Calculated properties

[DFT-r2SCAN] InAlBi2 (space group R3m) (remark: without LO-TO splitting): top optical phonon = 288 cm⁻¹
[DFT-PBEsol] HfSi2GeO8 (space group Cmmm): volume = 9 Å³ per atom
[HSE06+D3(BJ)] Ga4TeSe2S (space group Pm): volume = 24 Å³ per atom
[DD-r²SCANH] CsNaZnO2 (space group C2/c): calculated band gap = 5.2 eV
[DFT-r2SCAN] SnSr2O2SeS (space group Cm), +1% biaxial strain in the (100) plane, other dimensions held: static permittivity = 19
[DSH] BaCa2S3 (space group Immm): calculated band gap = 4.1 eV
[optB86b-vdW] CuAl2-type NiTa2: volume = 15 Å³ per atom [measured: volume = 15.55 Å³/atom (diffraction)]
[DFT-HSE06] Cu2LiKBr4 (space group I222): lattice constant a = 6.824 Å, lattice constant b = 8.050 Å, lattice constant c = 8.580 Å, density = 3.472 g/cm³, mean distance to the nearest neighbour = 2.472 Å
[TASK] Cs3FBr2 (space group P-3m1): mean electron mass = 0.62 electron masses
[DFT-HSE06] Rb5HBr3F (space group Cm): calculated band gap = 4.2 eV
[DFT-PBEsol] CsS (space group P-6m2): volume = 37 Å³ per atom [measured: CsS (Immm): volume = 43.97 Å³/atom (diffraction)]
[CHGNet 0.3.0 (machine-learned potential)] CuNiSb2 (space group P-3m1), +1% biaxial strain in the (11-20) plane: energy relative to the unstrained cell = 0.746 meV/atom, mean in-plane stress, positive in tension = 0.714 GPa
[PBEsol+SOC] MoCs2OBr5 (space group I4mm), +1.5% biaxial strain in the (001) plane: largest spin moment on one atom = 0.806 μB, largest orbital moment on one atom, in size = 0.022 μB
[DFT-HSE06] RuPbTeO6 (space group P312), at 2.5 GPa: change in volume = -2.501 %
[MACE-MPA-0 (machine-learned potential)] KTlS (space group P3m1): lowest optical phonon at the zone centre (negative if imaginary) = 85.15 cm⁻¹
[HSE06+D3(BJ)] GaIn5Se3S3 (space group P3m1) (remark: without LO-TO splitting): top optical phonon = 298 cm⁻¹